Simulation summary

PBE gives Pb2TeS (R-3m) a theoretical smallest valence-to-conduction band gap at the same k-point of 0.510 eV.
HSE06@PBE gives the (010) surface of BaSnS2 (P21/c) (18.7 Å film) a theoretical smallest valence-to-conduction band gap at the same k-point of 2.626 eV. In the lab, bulk BaSnS2 (monoclinic, P21/c) shows a band gap of 2.4 eV.
revTPSS predicts that BN(110) (F-43m, #216) (6.4 Å thick) has a theoretical smallest valence-to-conduction band gap at the same k-point of 2.632 eV. Experiment gives BN (hexagonal (layered), P63/mmc) a smallest direct gap of 6.42 eV (film, 300 K, photocurrent excitation spectroscopy).
HSE06@PBE predicts that ordered Ga0.75Al0.25N(11-20) (P3m1, #156) (6.3 Å thick) has a theoretical smallest valence-to-conduction band gap at the same k-point of 3.325 eV. When Ga0.75Al0.25N (alloy, P63mc) is measured, the band gap is 3.95 eV (film, 106 nm, 300 K, spectroscopic ellipsometry).
PBEsol predicts that SrF2 (Pnma, #62) has a theoretical smallest valence-to-conduction band gap at the same k-point of 7.150 eV.
HSE06@PBE gives LiAgF4(001) (P21/c, #14) (12.1 Å thick) a theoretical smallest valence-to-conduction band gap at the same k-point of 2.693 eV.
PBE predicts that ordered AlP0.8As0.2(11-20) (R3m, #160) (7.9 Å thick) has a theoretical smallest valence-to-conduction band gap at the same k-point of 1.485 eV.
LDA predicts that theta-Al2O3 has a theoretical smallest valence-to-conduction band gap at the same k-point of 4.617 eV. Experimentally, Al2O3 (α, R-3c) has a band gap of 8.7 eV (single crystal).
HSE06 gives low quartz (SiO2) a theoretical smallest valence-to-conduction band gap at the same k-point of 8.026 eV. When SiO2 (P42/mnm) is measured, the optical gap is 8.75 eV (single crystal, 290 K, optical absorption threshold).
AM05 gives the (100) surface of Cd2SeS (Pmn21) (4.3 Å film) a theoretical smallest valence-to-conduction band gap at the same k-point of 2.293 eV.
PBE0@PBE predicts that Mg6SeTe5(10-10) (P-3m1, #164) (7.1 Å thick) has a theoretical smallest valence-to-conduction band gap at the same k-point of 2.366 eV.
HSE06@PBE gives GaAl2P3(11-20) (P3m1, #156) (5.8 Å thick) a theoretical smallest valence-to-conduction band gap at the same k-point of 1.282 eV.
LDA gives Na2CdSnTe4(100) (I-42m, #121) (4.1 Å thick) a theoretical smallest valence-to-conduction band gap at the same k-point of 1.460 eV.
PBEsol predicts that Ga3P2As(100) (Imm2, #44) (5.8 Å thick) has a theoretical smallest valence-to-conduction band gap at the same k-point of 0.799 eV.
HSE06 gives LaCuOSe(100) (P4/nmm, #129) (8.0 Å thick) a theoretical smallest valence-to-conduction band gap at the same k-point of 2.352 eV. In the lab, bulk LaCuOSe (ZrCuSiAs type, P4/nmm) shows a band gap of 2.8 eV.
r2SCAN gives alpha-CsHF2(100) (6.1 Å thick) a theoretical smallest valence-to-conduction band gap at the same k-point of 7.321 eV.